{"formula": "vanadium(III) oxychloride", "sg": "#59", "case": "-1.6% biaxial strain in the (001) plane", "xc": "vdW-DF2", "density of states within about 0.2 eV of the Fermi level [states/eV per atom]": 0.656, "spin polarisation near the Fermi level [%]": 100, "largest spin moment on one atom [μB]": 1.953, "energy relative to the unstrained cell [meV/atom]": 4.843, "mean in-plane stress, positive in tension [GPa]": -2.873, "experiment": "unstrained VOCl (Pmmn): ordered moment 1.3 μB (for V, 2 K, neutron powder diffraction)"}
{"formula": "ZrSnS4", "sg": "Pc", "xc": "PBEsol", "calculated band gap [eV]": 0.28}
{"formula": "Cu2NiCo", "sg": "#65", "xc": "EAM (force field)", "lowest optical phonon at the zone centre (negative if imaginary) [cm⁻¹]": 120.2}
{"formula": "Co9Pd5", "sg": "P3m1", "xc": "PBEsol", "magnetic moment [μB per atom]": 1.22}
{"formula": "FeCrBr4", "sg": "#8", "xc": "rev-vdW-DF2", "formation energy [eV per atom]": -0.71}
{"formula": "AlGa3P4", "sg": "#25", "xc": "SevenNet-0 (machine-learned potential)", "volume [Å³ per atom]": 20.9}
{"formula": "zinc-blende SiGe", "sg": "#216", "xc": "PBE", "longitudinal speed of sound in a polycrystal [km/s]": 6.245, "transverse speed of sound in a polycrystal [km/s]": 3.838, "elastic Debye temperature [K]": 450.6}
{"formula": "ZrSiS", "sg": "P4/nmm", "case": "+0.5% biaxial strain in the (001) plane", "xc": "MACE-MPA-0 (machine-learned potential)", "energy relative to the unstrained cell [meV/atom]": 0.968, "mean in-plane stress, positive in tension [GPa]": 1.831}
{"formula": "SnHfSi2O8", "sg": "#119", "xc": "WC", "volume [Å³ per atom]": 10.8}
{"formula": "InCl", "case": "sheet", "xc": "TPSS", "calculated band gap [eV]": 2.81}
{"formula": "laurite (ruthenium disulfide)", "xc": "PBEsol", "lowest optical phonon at the zone centre (negative if imaginary) [cm⁻¹]": 179.1}
{"formula": "RuAl2Co", "sg": "Fm-3m", "case": "at 5 GPa", "xc": "PBE", "density of states within about 0.2 eV of the Fermi level [states/eV per atom]": 0.494, "mean Fermi velocity [10⁵ m/s]": 4.824}
{"formula": "AlTiBi2O6", "sg": "#123", "xc": "revTPSS", "density of states at the Fermi level [states/eV per atom]": 0.297}
{"formula": "Sr2AgGaO4", "sg": "P4/mmm", "case": "+4.5% shear strain between [110] and [001]", "xc": "r2SCAN", "calculated smallest direct gap [eV]": 2.182}
{"formula": "MnCoSSe", "case": "sheet", "xc": "r2SCAN", "density of states within about 0.2 eV of the Fermi level [states/eV per atom]": 0.544}
{"formula": "SnGe3Si2N8", "sg": "#6", "case": "+0.8% uniaxial strain along [100]", "xc": "HSE06@PBE", "calculated band gap [eV]": 3.60}